DFT results

Hg1 Te1 (space group P3₂21) by PET-OMat-S (machine-learned potential) => single-crystal elastic constant C44 11.56 GPa, polycrystalline Poisson's ratio ν (Hill average) 0.215, longitudinal wave speed c_L in a polycrystal 1.681 km s⁻¹, S-wave velocity of the polycrystalline material 1.013 km s⁻¹, Debye temperature (elastic) 103.1 K [measured: Hg1 Te1 (F-43m): Poisson's ratio 0.35 (290 K, Hill average from single-crystal stiffnesses), longitudinal speed of sound 2.76 km/s (298 K); Hg1 Te1 (zinc blende, F-43m): Debye temperature 142 K (from elastic constants)]
monoclinic HfO2 (space group P21/c) by DFT-PBEsol (remark: doubtful) => directionally averaged hole effective mass (harmonic mean) 2.539 m_0
GaAlO3 (space group R-3c) by HSEsol => theoretical E_g 4.73 eV [measured: GaAlO3 (alloy, R-3c): band gap 6.45 eV (film, XPS energy-loss onset)]
K1 Pb2 (space group Fd3̄m) by DFT-PBEsol => VRH shear modulus G 6.49 GPa, E_Hill 17.90 GPa, single-crystal elastic constant C11 30.88 GPa, single-crystal elastic constant C12 21.64 GPa, single-crystal elastic constant C44 8.15 GPa, polycrystalline Poisson's ratio ν (Hill average) 0.379
4H-Si (space group P6₃/mmc) by DFT-HSE06 => theoretical direct band gap 2.096 eV [measured: Si (Fd-3m): smallest direct gap 3.4 eV (298 K, at Γ)]
CdAgCu (space group Imma) by MACE-MPA-0 (machine-learned potential) => cell volume per atom 17.5 Å^3/atom
Al4 As2 P1 Sb1 (space group Pmm2), +2.4% [100] uniaxial strain, lateral dimensions fixed by DFT-PBEsol => strain energy 5.131 meV atom⁻¹, uniaxial stress (tension positive) 2.892 GPa
GaVC2 (space group Cm) by rev-vdW-DF2 (remark: doubtful: it includes the strain energy of another functional's geometry) => E_form 0.35 eV atom⁻¹
HfSn3Se8, sheet, +2% biaxial strain in its plane by DFT (LDA) (remark: doubtful: the gap is so narrow that the bands may be crossed or inverted) => theoretical direct band gap 0.540 eV
ordered Hf₀.₆Ti₀.₄N (space group R3̄m), uniaxial strain ε = +0.5% along [112̄0] by DFT-PBE => cell volume per atom 11.0 Å^3/atom
B2 VRu (space group Pm3̄m) by vdW-DF-cx => bulk modulus K 270 GPa
Al3 Ga1 Mg2 O8 (space group Cm), uniaxial strain ε = -0.75% along [010] by MACE-MPA-0 (machine-learned potential) => strain energy 0.243 meV atom⁻¹, uniaxial stress (tension positive) -0.996 GPa
Ga2 N1 P1 (space group P3m1) by DFT-PBE => density of states within about 0.2 eV of the Fermi energy 0.081 states/eV per atom
Mo2 Se1 Te7 W2 (space group Pm) by r2SCAN+rVV10 => cell volume per atom 25.5 Å^3/atom
Na2S (space group P63/mmc), at 4 GPa by PBEsol+D3(BJ) => directionally averaged hole effective mass (harmonic mean) 0.535 m_0
Al8P7As (space group R3) by optB88-vdW => electron effective mass m* 0.15 m_0
ZrTiMo4N6 (space group P-3m1) by DFT (LDA) (remark: doubtful: it includes the strain energy of another functional's geometry) => E_form -1.38 eV atom⁻¹
Mo2 O12 Te1 W1 (space group Cm), biaxially strained by -1.5% in the (001) plane, cell otherwise fixed by PET-MAD-S 1.6 (machine-learned potential) => strain energy 8.469 meV atom⁻¹, average in-plane normal stress (+ tensile, − compressive) -6.811 GPa
As1 Sb1 Se1 Te2 (space group R3m) by r2SCAN+D3(BJ) => E_form -0.11 eV atom⁻¹
Co1 Mg1 O8 Ti4 (space group F4̄3m) by WC => total magnetic moment per atom 0.00 μB/atom
As2 Se3, atomically thin sheet, in-plane uniaxial ε = +2.4%, ⊥ shortest lattice translation, other dimensions kept constant by DFT-PBEsol => electron affinity (EA) 4.66 eV
Ge1 Mg1 O3 (space group Cm), under +1.5% shear between [010] and [100] by SevenNet-0 (machine-learned potential) => strain energy 0.470 meV atom⁻¹, shear stress 0.891 GPa
Ca5 O6 Zn1 (space group P6̄m2), biaxially strained by +3% in the (0001) plane, cell otherwise fixed by DFT-PBE => directionally averaged hole effective mass (harmonic mean) 3.660 m_0, strain energy 14.65 meV atom⁻¹, average in-plane normal stress (+ tensile, − compressive) 4.753 GPa
ordered CoGe₀.₂₅Si₀.₇₅ (space group R3), under biaxial strain of -2.4% in the (101̄0) plane by GFN1-xTB (tight binding) => strain energy 12.52 meV atom⁻¹, average in-plane normal stress (+ tensile, − compressive) -7.550 GPa
ordered Sn₀.₂Si₀.₈C (space group I4̄m2) by DFT-PBEsol => electron effective mass m* 0.29 m_0
NaRb3H4 (space group Fmm2) by PET-MAD-S 1.6 (machine-learned potential) => cell volume per atom 23.9 Å^3/atom
Ca1 O6 Sr1 Ti2 (space group Pmm2), under biaxial strain of -0.5% in the (001) plane by DFT-PBE => unit-cell edge length a 3.859 Å, b-axis length 7.716 Å, c lattice constant 4.126 Å, ρ 4.317 g/cm³, mean nearest-neighbor separation 2.005 Å, shortest O–X distance (X in the first shell) 1.802 Å
Mo2 Ta1 W1 (space group P2/m), under biaxial strain of +2% in the (001) plane by PET-OMAD-S (machine-learned potential) => cell volume per atom 16.2 Å^3/atom
Co1 Cu1 Ta1 (space group Cmcm), under +4.5% shear between [001] and [010] by DFT-PBEsol => theoretical E_g 0.00 eV
SnYSbTe4, sheet by DFT-PBE (remark: doubtful) => electron affinity (EA) 5.24 eV
HfN (space group P63/mmc), -1% biaxial strain in the (0001) plane by DFT-PBE => Fermi-level density of states 0.290 states/eV per atom, strain energy 4.833 meV atom⁻¹, average in-plane normal stress (+ tensile, − compressive) -6.303 GPa
cubic perovskite BaTiO₃, under biaxial strain of +1.6% in the (001) plane by DFT (LDA) => theoretical E_g 1.67 eV [measured: unstrained BaTiO3 (Pm-3m): band gap 3.41 eV (thermal gap from high-temperature equilibrium conductivity (above 600 C), conductivity minimum vs PO2)]